Task: estimate the GGA-PBEsol result for Pr2O2S (P-3m1) (+1.5% biaxial strain in the (11-20) plane).
Answer: electronic density of states near the Fermi level (within about 0.2 eV) 2.395 states/eV per atom, spin polarisation near the Fermi level 100 %, maximum spin magnetic moment on a single atom 1.857 Bohr magnetons, total energy per atom referenced to zero strain 1.603 meV atom⁻¹ and average in-plane normal stress (+ tensile, − compressive) 2.460 GPa

Q: What does rev-vdW-DF2 give for selenium (Se) (P-1) (at 1 GPa)?
A: The median of the optical transition energies is 2.752 eV.

Task: estimate the PBEsol+SOC result for Ti2Cu3Ga (Cmmm).
Answer: calculated band gap E_g 0.00 eV

Q: What does DFT-LDA give for Ca2MnBr6 (R-3)?
A: The maximum spin magnetic moment on a single atom is 4.271 Bohr magnetons.

Q: What does SCAN give for ordered AlP0.4As0.6 (Imm2) (remark: doubtful: it includes the strain energy of another functional's geometry)?
A: The formation energy is -0.66 eV/atom.

Q: What does r2SCAN meta-GGA give for LaCoZn6 (P4/mmm) (remark: not the ground state; doubtful)?
A: The total magnetic moment per atom is 0.22 μ_B/atom.

Q: What does r2SCAN meta-GGA give for K2PdMg2Cl8 (C2/m) (remark: without LO-TO splitting)?
A: The ω_max(Γ) is 379 1/cm.

When Mg (P63/mmc) is measured, the volume is 23.24 Å³/atom (diffraction).
Q: What does WC give for magnesium (Mg) (I4/mmm)?
A: The atomic volume is 22.5 Å³ per atom.

Q: What does PET-OMat-S (machine-learned potential) give for MnBeZn2S4 (I-42m)?
A: The Voigt–Reuss–Hill shear modulus is 33.01 GPa, the VRH-averaged elastic modulus E is 85.71 GPa, the C11 is 101.7 GPa, the C12 is 57.95 GPa, the C13 is 55.99 GPa and the C33 is 94.41 GPa.

Q: What does OFR2 give for MnRu3Al2 (P4/mmm) (remark: not the ground state)?
A: The total magnetic moment per atom is 0.37 μ_B/atom.

Q: What does MACE-MPA-0 (machine-learned potential) give for IrBiO4 (C2/c)?
A: The formation energy is -1.11 eV/atom.

Q: What does r2SCAN meta-GGA give for BaIrGeO6 (P312) (-1% (0001) biaxial strain)?
A: The atomic volume is 14.5 Å³ per atom.

Task: estimate the r2SCAN meta-GGA result for YCuTe2 (C2/m).
Answer: calculated min. direct gap 0.829 eV

Task: estimate the HSE06+D3 result for carbon disulfide (CS2) (Pnma) (at 0.5 GPa).
Answer: atomic volume 26.9 Å³ per atom

Task: estimate the r2SCAN meta-GGA result for MoP2 (Cmc21) (at 12 GPa).
Answer: atomic volume 13.9 Å³ per atom

Q: What does MACE-MPA-0 (machine-learned potential) give for Ca2PtO4 (Cmmm)?
A: The B_0 is 97 GPa.